Compound, Space group, Theory, Remark, Result, experimental value
Co3Ge2Mn3S, P-62m, DFT-PBE, -, magnetic moment 1.15 μB/atom, -
InNaSe4Zn2, R-3m, G₀W₀@r2SCAN, -, "computed excess of the least direct gap over the band gap by G0W0, before the exciton 0.15 eV", -
BaS4Sr2, Immm, DFT-r2SCAN, -, magnetic moment 0.00 μB/atom, -
AlLiN4Si2, Pc, DFT-HSE06, -, computed least direct gap 6.30 eV, -
BiCl6Cr, P6_3, r2SCAN+U+rVV10, -, density 3.52 g/cm³; energy above competing phases 108 meV/atom, -
CsH2P, P2_1, DFT-r2SCAN, -, magnetic moment 0.00 μB/atom, -
perovskite barium tin oxide, -, HSEsol, -, computed least direct gap 3.29 eV; computed band gap with spin-orbit coupling 2.85 eV; density 7.39 g/cm³; energy above competing phases -37 meV/atom, "smallest direct gap = 3.1 eV (cubic perovskite, single crystal, optical transmission), band gap = 3.0 eV (cubic perovskite, indirect, approximate), density = 7.24 g/cm³ (cubic, 298 K)"
AsAu3K3Sb, R3m, r2SCAN+rVV10, -, density 6.67 g/cm³; energy above competing phases 5 meV/atom; cohesive energy 3.03 eV/atom, -
KF, F-43m, DFT-r2SCAN, -, density 1.90 g/cm³; energy above competing phases 133 meV/atom; cohesive energy 3.66 eV/atom, "KF (Fm-3m): cohesive energy = 174 kcal/mol (total bonding energy per mole of formula units); KF (cubic, Fm-3m): density = 2.481 g/cm³"
Cu2O6TcZn, P-1, r2SCAN+rVV10, the magnetic order is undecided, largest atomic moment 0.68 μB; magnetisation 0.00 T; size of the spin polarisation at Fermi level 92 %; lead of parallel spins over the best other order -3 meV per magnetic atom, -
Mn3Rb2Se4, Ibam, r2SCAN+rVV10, -, magnetic moment 0.00 μB/atom, -
Er2Os3W, P6_3/mmc, DFT-PBE, -, density 16.47 g/cm³; energy above competing phases -25 meV/atom; states at Fermi level 1.04 per eV per atom, -